With Boltzmann equation in the hybrid HSE06, we obtain for O3-type CrNaS2 a share of the lattice thermal conductivity that is tunnelling between modes at 300 K by the Boltzmann equation in HSE06 of 1.62 % and a mean width of the phonons, as a share of their frequency, in HSE06 at 300 K of 1.2 %. Calculations on ordered FeGa0.2Al0.8 (space group P4/mmm) with r²SCAN yield an energy of formation of -0.22 eV per atom. Calculations on Cu2O2S2Sr2Zn (space group I4/mmm) with PBEsol yield a volume of 15.3 Å³ per atom. Calculations on Ba2O5Y2 (space group Pbam) (temperature: 300, mass of: Ba, mass: 300.0) with Boltzmann equation in r2SCAN, with Ba's mass set to 300 yield a share of the lattice thermal conductivity that is tunnelling between modes at 300 K by the Boltzmann equation in r2SCAN, with one element's mass changed of 12.80 %, a share of the heat-carrying phonons' scattering that is by four-phonon collisions at 300 K by the Boltzmann equation in r2SCAN, with one element's mass changed of 9.8 %, a free path beyond which half of the heat is carried at 300 K by the Boltzmann equation in r2SCAN, with one element's mass changed of 36.9 nm, a lattice thermal conductivity along a at 300 K by the Boltzmann equation in r2SCAN, with one element's mass changed of 2.65 W/(m K), a lattice thermal conductivity along b at 300 K by the Boltzmann equation in r2SCAN, with one element's mass changed of 2.23 W/(m K) and a lattice thermal conductivity along c at 300 K by the Boltzmann equation in r2SCAN, with one element's mass changed of 2.72 W/(m K). With Boltzmann equation in PET-MAD, on a structure that the potential relaxed and DFT didn't, we obtain for AlN (space group P63mc) (temperature: 300, grain: 20) a mean lattice thermal conductivity in grains of 20 nm at 300 K by the Boltzmann equation in a learned potential of 36.02 W/(m K). Calculations on F9Ir2Pd (space group P-1) with r²SCAN yield a shear modulus of 25 GPa and a Young's modulus of 64 GPa. With r2SCAN+rVV10, we obtain for Pb5Se6 (space group C2/m) a calculated band gap of 0.00 eV. With r²SCAN, we obtain for NiV2 (space group P42/mnm) an energy of formation of -0.18 eV per atom. Calculations on orthorhombic O12W3Y2 with HSE06 yield a calculated band gap of 6.18 eV. Calculations on a (20-21)-oriented surface of hcp Zr with r²SCAN yield a surface energy of 1.79 J/m². In experiments on Zr (α (hcp), P63/mmc), the mean surface energy is 1.9 J/m². With r2SCAN, with independent particles, we obtain for C4TaTi4 (space group C2/m) a film's extinction coefficient k at 365 nm of 2.24 and a film's refractive index n at 365 nm of 2.98. With r2SCAN+U, we obtain for LaNiB3O7 (space group Cmme) a largest atomic moment of 1.68 μB, a magnetisation of 0.00 T and a lead of parallel spins over the best other order of -5 meV per magnetic atom. Calculations on AgHfNi (space group I4mm) with r²SCAN yield a bulk modulus of 146 GPa. With HSE06, we obtain for BaF6Ni2 (space group P-31m) a calculated band gap of 6.18 eV. Calculations on Cu2O5Sr2 (space group Pbam) with HSE06 yield a volume of 12.3 Å³ per atom. With r2SCAN, of the electrons alone, at long wavelengths, we obtain for CsCd2I5 (space group P21/m) a birefringence of 0.064 and a refractive index of 1.992. With r2SCANh, we obtain for α-quartz-type GaAsO4 (space group P3121) an energy of formation of -1.67 eV per atom. Experimentally, it has a formation enthalpy of -240.6 kcal/mol (298 K). With r2SCAN+rVV10, we obtain for Ca3AsP2 (space group P-62m) a calculated band gap of 0.50 eV. With r²SCAN, we obtain for A15 IrMo3 an energy of formation of -0.10 eV per atom. With r²SCAN, we obtain for SeSiY2 (space group Cmcm) a calculated band gap of 0.00 eV. Calculations on Rh2Sn3 (space group P63/mmc) with r²SCAN yield a net moment of 0.00 μB per atom. With PBEsol, we obtain for wurtzite CdS (space group P63mc) (temperature: 300) a lattice thermal conductivity in its best direction at 300 K by the Boltzmann equation in PBEsol of 13.34 W/(m K), a mean lattice thermal conductivity with one isotope of each element at 300 K by the Boltzmann equation in PBEsol of 13.10 W/(m K), a share of the heat-carrying phonons' scattering that is by four-phonon collisions at 300 K by the Boltzmann equation in PBEsol of 38.1 %, a free path beyond which half of the heat is carried at 300 K by the Boltzmann equation in PBEsol of 140.2 nm, a lattice thermal conductivity along a at 300 K by the Boltzmann equation in PBEsol of 12.18 W/(m K) and a lattice thermal conductivity along b at 300 K by the Boltzmann equation in PBEsol of 12.18 W/(m K). When CdS (P63mc) is measured, the thermal conductivity is 14 W/(m K) (greenockite, in the basal plane). Calculations on Ag2HgSe2SiTe2 (space group C2) with r2SCAN+rVV10 yield a net moment of 0.00 μB per atom. Calculations on langasite-type Ba3Ga3NbO14Si2 with Boltzmann equation in r2SCAN yield a share of the lattice thermal conductivity that is tunnelling between modes at 300 K by the Boltzmann equation in r2SCAN of 14.00 %, a ratio of the best direction's lattice thermal conductivity to the worst's at 300 K by the Boltzmann equation in r2SCAN of 1.50, a lattice thermal conductivity in its worst direction at 300 K by the Boltzmann equation in r2SCAN of 2.37 W/(m K), a mean width of the phonons, as a share of their frequency, in r2SCAN at 300 K of 2.5 % and a mean lattice thermal conductivity at 300 K by the Boltzmann equation in r2SCAN of 2.76 W/(m K). With r²SCAN, we obtain for Mn6RuRh (space group P4/mmm) a largest atomic moment of 3.74 μB, a magnetisation of 0.86 T, a size of the spin polarisation at Fermi level of 13 % and a lead of parallel spins over the best other order of -319 meV per magnetic atom. Calculations on Cu3Nb2O8 (space group P-1) with HSE06 yield a calculated band gap of 3.31 eV. When Cu3Nb2O8 (P-1) is measured, the band gap is 2.5 eV (film, 145 nm, 295 K, UV-vis absorption edge). With r2SCAN+rVV10, we obtain for In4O9Sc2 (space group P-3c1) a net moment of 0.00 μB per atom. With vdW-DF-cx, we obtain for SiTeS (space group P21/c) a net moment of 0.00 μB per atom. Calculations on O4ReTl (space group I41/a) with r²SCAN yield a density of 6.89 g/cm³, an energy above competing phases of -171 meV/atom and a cohesive energy of 5.16 eV/atom. Experimentally, O4ReTl (phase not stated) has a density of 6.89 g/cm³. Calculations on spinel CoMn2O4 with HSE06 yield a net moment of 0.00 μB per atom. In experiments on CoMn2O4 (spinel), the saturation moment per atom is 0.014 μB (4 K). With r²SCAN, we obtain for ZnSc2O4 (space group Fd-3m) a net moment of 0.00 μB per atom. Calculations on alpha-PbO2-type GeO2 (space group Pbcn) with r²SCAN yield a Debye mean of the sound speeds of 5.37 km/s, a highest sound speed in any direction of 8.82 km/s, a lowest sound speed in any direction of 4.43 km/s, an acoustic impedance of a polycrystal of 53.9 MRayl and a least lattice thermal conductivity at 300 K by Cahill's model of 1.61 W/(m K).